SiGe [P-3m1], (11-20) surface, 11.9 Å film, hydrogen-capped | revTPSS | electron affinity: 3.55 eV
tungsten monoboride (WB) [C2/c], V<sub>W</sub> (q = 0) center, 32-atom cell, B-rich | r2SCAN (remark: doubtful: it includes the strain energy of another functional's geometry) | formation energy: 0.33 eV
NbW2CN2 [P-6m2], As substituting for N, 1 in 8 | rev-vdW-DF2 | density of states within about 0.4 eV of the Fermi level: 0.278 states/eV per atom
M'-yttrium orthotantalate [P2/c], F<sub>O</sub> center (4-fold site), 1 in 16 | PBE (remark: doubtful) | largest spin moment on one atom: 0.247 μB
MoCoNiCu [I-4m2], (100) surface, 7.2 Å film | PBE | surface energy: 2.34 J/m²
Zr<sub>7</sub>HfO<sub>16</sub> [P1] | SevenNet-l3i5 (machine-learned potential) | formation energy: -3.36 eV per atom
tetragonal tungsten silicide(001) surface, 7.9 Å film | PBE | density of states within about 0.2 eV of the Fermi level: 0.600 states/eV per atom
L10 PtNi [P4/mmm], H<sub>i</sub> (q = 0) center, 32-atom cell, Pt-rich | r2SCAN (remark: doubtful: it includes the strain energy of another functional's geometry) | formation energy: 0.29 eV
hexagonal zinc telluride(10-10) surface [P6<sub>3</sub>mc], 7.4 Å film | PBE0@PBE | ionization energy: 6.05 eV; vs measured: ZnTe (cubic): ionisation energy 5.76 eV (298 K, photoelectric threshold)
CuZrSi<sub>2</sub>(100) surface [P4/nmm], 3.7 Å film | PBEsol | work function: 4.68 eV
AlGaSb<sub>2</sub>(11-20) surface [P3m1], 11.0 Å film | PBEsol (remark: doubtful: it includes the strain energy of another functional's geometry) | surface energy: 0.53 J/m²
Rb<sub>2</sub>BrI(110) surface [P4/mmm], 14.2 Å film | PBEsol | calculated smallest direct gap: 4.019 eV
r-BN [R3m], sheet, 2 layers | LDA | calculated band gap: 4.32 eV; vs measured: BN (R3m): optical gap 6.15 eV (film, 1 layer, 4 K, deep-UV reflectance contrast)
rock-salt zinc monoxide, H<sub>i</sub> (q = 0) center, 32-atom cell, Zn-rich | RPBE+D3 (remark: doubtful: it includes the strain energy of another functional's geometry) | formation energy: 2.12 eV
niobium(III) nitride (NbN) [Amm2], Ta<sub>Nb</sub> center, under -1.2% of biaxial strain in the (10-10) plane, 12.5% Ta | PBE | density of states within about 0.4 eV of the Fermi level: 0.124 states/eV per atom
delta1-molybdenum mononitride(11-20) surface, 5.7 Å film | PBE | mean distance to the nearest neighbour: 2.091 Å | distance between the film's outermost nuclei: 4.155 Å | shortest distance between two atoms: 2.060 Å